{"compound": "Ba₄Cu₄GaMn", "space_group": "P2/m", "method": "r2SCAN+rVV10", "enthalpy of formation [eV/atom]": -0.07}
{"compound": "Sn3N4", "space_group": "I-43d", "method": "HSE", "enthalpy of formation [eV/atom]": 0.36}
{"compound": "AcS", "space_group": "Fm3̄m", "method": "r2SCAN+rVV10", "enthalpy of formation [eV/atom]": -2.33}
{"compound": "F₉NaO₃Rb₄TiW", "space_group": "Pm", "method": "r²SCAN", "enthalpy of formation [eV/atom]": -3.06}
{"compound": "O₂Ti", "space_group": "C2/m", "experiment": "O2Ti (rutile, P42/mnm): formation enthalpy -945 kJ/mol (298.15 K)", "method": "r²SCAN", "enthalpy of formation [eV/atom]": -3.31}
{"compound": "Hf₁₈N₂₂Si₁₁", "space_group": "P6̄2m", "method": "r²SCAN", "enthalpy of formation [eV/atom]": -1.40}
{"compound": "B₂InIrO₆", "space_group": "R3̄", "method": "r²SCAN", "enthalpy of formation [eV/atom]": -1.93}
{"compound": "Cu₂NiSi", "space_group": "P4/nmm", "method": "r²SCAN", "enthalpy of formation [eV/atom]": -0.19}
{"compound": "Ag₈Ga₇GdHg₁₆S₃₂", "space_group": "P4̄2m", "method": "HSEsol", "enthalpy of formation [eV/atom]": -0.49}
{"compound": "GaVO4", "space_group": "Cmcm", "method": "r2SCAN+U", "enthalpy of formation [eV/atom]": -2.26}
{"compound": "As₂S₃", "space_group": "Ia3̄", "experiment": "As2S3 (P21/c): formation enthalpy -92 kJ/mol, or -0.19 eV per atom (with the value derived for the crystal, at 298 K, by fluorine combustion calorimetry)", "method": "r2SCAN+rVV10", "enthalpy of formation [eV/atom]": -0.08}
{"compound": "B₂BaS", "space_group": "P4/mmm", "method": "r2SCAN+rVV10", "enthalpy of formation [eV/atom]": -1.23}
{"compound": "AlAsS", "space_group": "Pbam", "method": "r2SCAN+rVV10", "enthalpy of formation [eV/atom]": -0.77}
{"compound": "NaSr11B4N12", "space_group": "P4/mmm", "method": "r²SCAN", "enthalpy of formation [eV/atom]": -1.02}
{"compound": "AsMo", "space_group": "P6̄m2", "method": "r²SCAN", "enthalpy of formation [eV/atom]": -0.27}
{"compound": "MoB2O6", "space_group": "C2", "method": "r2SCAN+U", "enthalpy of formation [eV/atom]": -2.24}
{"compound": "SrAl2O4", "space_group": "P21/m", "experiment": "SrAl2O4 (P21): formation enthalpy -2325 kJ/mol, or -3.442 eV/atom (298 K, Barin's thermochemical tables)", "method": "PBE0", "enthalpy of formation [eV/atom]": -3.13}
{"compound": "CdF₃₂Ge₁₅", "space_group": "P1", "method": "r2SCAN+D4", "enthalpy of formation [eV/atom]": -2.21}
{"compound": "B₆N₄O₃", "space_group": "P31m", "method": "r²SCAN", "enthalpy of formation [eV/atom]": -1.81}
{"compound": "O₄₀Pb₇PtTi₁₆", "space_group": "Amm2", "method": "r2SCANh", "enthalpy of formation [eV/atom]": -2.78}
{"compound": "B₂O₆Sr₃", "space_group": "C2/c", "system": "spin-paired calculation", "method": "r²SCAN", "enthalpy of formation [eV/atom]": -3.10}
{"compound": "RbMgAlP2", "space_group": "P2/c", "method": "r²SCAN", "enthalpy of formation [eV/atom]": -0.80}
{"compound": "Sr3La4Ge13", "space_group": "Cmcm", "method": "r²SCAN", "enthalpy of formation [eV/atom]": -0.68}
{"compound": "BaCN2", "space_group": "I4/mcm", "experiment": "BaCN2 (phase not stated): formation enthalpy -0.692 eV/atom (298 K)", "method": "r²SCAN", "enthalpy of formation [eV/atom]": -0.94}